Simulation summary

According to LDA, rhombohedral ordered Zn0.25Hg0.75S0.75Se0.25 (R3m, rhombohedral) has a cell volume per atom of 23.7 A^3/atom.
According to r²SCAN+rVV10, tetragonal LaIrGe2Sn (I4mm, tetragonal) has a cell volume per atom of 21.5 A^3/atom.
At the HISS level, tetragonal RbNaZnO2 (I4mm, tetragonal) shows a calculated direct gap Eg,dir of 3.802 eV.
At the HSE06 level, LaCo2B2 (I4/mmm) shows a DOS near EF (about ±0.2 eV) of 0.276 states/eV per atom.
At the MVS level, LiGaS2 (I-42d) shows a hole conductivity effective mass (directional harmonic mean) of 0.665 m_0.
At the PBEsol level, L12-ordered Fe3Pt (+1.2% biaxial strain in the (110) plane) shows a DOS near EF (about ±0.2 eV) of 1.167 states/eV per atom, a Fermi velocity averaged over the Fermi surface of 3.063 10⁵ m/s, a near-EF spin polarization of -41.69 %, a largest single-site spin moment (m_max) of 2.670 μB, an E_strain of 3.192 meV atom⁻¹ and a mean in-plane normal stress in the tension-positive convention of 3.400 GPa. In experiments on unstrained Fe3Pt (Pm-3m), the ordered moment is 2.7 μB (for Fe).
At the PBEsol level, Ra2LaRuO6 (Fm-3m) (remark: not the ground state) shows a cell volume per atom of 15.8 A^3/atom.
At the PBEsol level, α-AgAlO2 (+0.8% biaxial strain in the (10-10) plane) shows a lowest zone-center optical phonon frequency (negative if imaginary) of 100.8 cm⁻¹, a relative permittivity εr (electronic contribution, averaged over directions) of 6.038 and a n∞ (orientational average) of 2.457.
According to r2SCAN, monoclinic TiGe3O8 (P2/m, monoclinic) has a ρ_calc of 5.681 g/cm³, a mean distance to the closest neighbouring atom of 1.892 Å, a lattice parameter a of 4.466 Å, a unit-cell parameter b of 2.883 Å, a unit-cell parameter c of 8.940 Å and a conventional-cell β of 90.12 °.
According to r²SCAN+D3(BJ), AsS2 (C2) has a cell volume per atom of 23.5 A^3/atom.
At the WC level, rhombohedral CdHfN2 (R-3m, rhombohedral) shows a cell volume per atom of 12.6 A^3/atom.
According to optB88-vdW, Ti2Pt2S3Se5 (Pm) (+0.75% uniaxial strain along [001]) has a calculated band gap Eg of 0.00 eV.
At the r2SCAN level, tetragonal NiInAs (P4/nmm, tetragonal) shows a ρ_calc of 7.870 g/cm³, a mean distance to the closest neighbouring atom of 2.588 Å, a lattice parameter a of 4.243 Å, a unit-cell parameter c of 5.824 Å and a mean In-site bond distance (CN = 10) of 2.890 Å.
According to LDA, BaSrPdGa (R3m) has a calculated band gap Eg of 0.00 eV.
According to r2SCAN, cubic Na3Sb (Fm-3m) (-1% uniaxial strain along [001]) has an E_strain of -0.007 meV atom⁻¹ and a σ (uniaxial, tension positive) of -0.051 GPa.
According to HSE06, tetragonal LaRhGe3 (I4mm, tetragonal) (on the lattice of LaCoGe3) has a DOS near EF (about ±0.2 eV) of 0.254 states/eV per atom.